NaZnAlF₆ [Imma, #74] by DFT (r2SCAN) -> formation energy from the elements -3.23 eV atom⁻¹
InAlS₂ [C2/c, #15] by hybrid DFT (HSE06) -> calculated minimum direct band gap 1.17 eV
wurtzite BP [P6₃mc, #186] by DFT (r2SCAN) -> ρ_calc 2.97 g/cm^3, cohesive energy (E_coh) 5.26 eV atom⁻¹ [observed: BP (cubic, F-43m): density = 2.97 g/cm³; BP (zincblende, F-43m): cohesive energy = 5.2 eV per atom]
hexagonal LaBr3 [P63/m] by r²SCAN+rVV10 -> average volume per atom 30.9 Å3/atom [observed: volume = 30.98 Å³/atom (diffraction)]
ZnO doped to 10^16.5 cm⁻³ with lithium, grown at 1200 °C in 10^0 bar of hydrogen with the anion chemical potential a fraction 0.85 of the way from the anion-poor to the anion-rich limit, and subsequently annealed at 950 °C by HSE (33% exact exchange) with charged-cell correction (remark: hydrogen from H2 or its compound with the anion, whichever gives it the lower chemical potential) -> acceptor ionisation energy 0.499 eV
AlB2-type UB₂ by DFT (PBE) -> net magnetization 0.00 Bohr magnetons per atom
BeZnPoTe [Pmc2₁, #26] by r²SCAN+rVV10 -> ρ_calc 6.44 g/cm^3, cohesive energy (E_coh) 2.96 eV atom⁻¹
Pd₄Zn [I4/m, #87] by DFT (r2SCAN) -> average volume per atom 14.6 Å3/atom
Li₂Sr₃P₂ [R3̄m, #166] by BEEF-vdW -> ρ_calc 2.92 g/cm^3, DOS at the Fermi level 0.16 per eV per atom
Ca₃OsC [Pmmm, #47] by r²SCAN+rVV10 -> ρ_calc 4.14 g/cm^3, cohesive energy (E_coh) 4.53 eV atom⁻¹, DOS at the Fermi level 0.53 per eV per atom
brannerite-type MgV₂O₆ by NEVPT2 -> Ni(II) ³T2 crystal-field band energy 0.94 eV, position of the ³A_2(³F) → ³T_1(³F) band of Ni²⁺ 1.63 eV, Ni²⁺ ³T_1(P) band position 3.27 eV
2:1 CN:As mixed monolayer on the carbon face of cubic (3C) SiC(111) strained by −3% by hybrid DFT (HSE06) -> ionization potential (IP) 10.3 eV, electron affinity 8.33 eV
CaAuSi [P6̄m2, #187], (112̄1) slab by DFT (r2SCAN) -> surface energy 0.93 J m-2
MgSc₂O₄ [Fd3̄m, #227] by r²SCAN+U, scaled to measurement -> Eem(Mn²⁺) from r²SCAN+U 2.58 eV
tantalum-doped MoS₂ containing 10 mol% WS₂, with a dopant concentration of 10^20.6 cm⁻³, after growth in 10^−2 bar of hydrogen at 800 °C and anion share 0.7 followed by annealing at 500 °C by VASP (PBEsol with hybrid band edges) (remark: hydrogen from H2 or its compound with the anion, whichever gives it the lower chemical potential; in holes, at the solubility limit) -> base-10 logarithm of the doping limit per cm³ 19.85
Ca2PbI6 [P-31m] by rev-vdW-DF2 -> ρ_calc 4.73 g/cm^3, E_hull (compound itself excluded from the hull) -1 meV per atom
Ru₃SiP [P3m1, #156] by DFT (r2SCAN) -> net magnetization 0.00 Bohr magnetons per atom
Br–Si(O)–S–Si–H dimer (ε = +1%) by DFT (PBE) -> sum of the strain and steric energies 0.89 eV per dimer, ionisation energy I 5.41 eV
Sr₂AgO₂At [R3̄m, #166] by DFT (r2SCAN) -> shear modulus G 19 GPa, Young's modulus 49 GPa
ringwoodite (Mg₂SiO₄), neutral Mg monovacancy, Mg-rich limit by DFT (r2SCAN) -> E_form 8.99 eV
ZnF₂ [I4̄2d, #122] by DFT (r2SCAN) -> net magnetization 0.00 Bohr magnetons per atom
CaCr4Al8 [I4/mmm] by DFT (r2SCAN) -> maximum atomic magnetic moment μ_max 3.01 μB, μ0M 0.00 T, magnitude of the spin polarisation P at the Fermi energy 0.0 %, energy advantage of parallel spin alignment over the best alternative arrangement -419 meV per magnetic atom
Ca3PN [Pnma] by r²SCAN+rVV10 -> ρ_calc 2.66 g/cm^3, E_hull (compound itself excluded from the hull) -118 meV per atom, cohesive energy (E_coh) 4.28 eV atom⁻¹
rock salt SrO, (100) slab by DFT (r2SCAN) -> surface energy 0.62 J m-2
RbNaZnO2 [C2/c], interstitial H by r²SCAN, against HSE06's band edges -> donor energy level below the bottom of the conduction band 0.48 eV, defect acceptor level above the valence band edge 2.95 eV, ionisation energy of the defect's deepest level with respect to the closer band edge 0.48 eV
Y2CoGe6 [Amm2] by DFT (r2SCAN) -> net magnetization 0.00 Bohr magnetons per atom
Cs₂LiScI₆ [P3̄m1, #164] by r²SCAN+rVV10 -> net magnetization 0.00 Bohr magnetons per atom
LaScAu [Pnma, #62] by DFT (r2SCAN) -> ρ_calc 8.09 g/cm^3, E_hull (compound itself excluded from the hull) 24 meV per atom, cohesive energy (E_coh) 4.44 eV atom⁻¹, DOS at the Fermi level 1.16 per eV per atom
Ba₂ScRh₃ [Immm, #71], (001) slab by DFT (r2SCAN) -> work function φ 1.85 eV
pyrite-type CoPS, (100) slab, spin polarisation off by DFT (r2SCAN) -> surface energy 1.34 J m-2
LiSrSF [P4/nmm, #129], (102) slab by DFT (r2SCAN) -> surface energy 0.57 J m-2
CsRu₂P₂ [I4/mmm, #139] by r²SCAN+rVV10 -> ρ_calc 5.87 g/cm^3, E_hull (compound itself excluded from the hull) -81 meV per atom, cohesive energy (E_coh) 4.98 eV atom⁻¹, DOS at the Fermi level 0.47 per eV per atom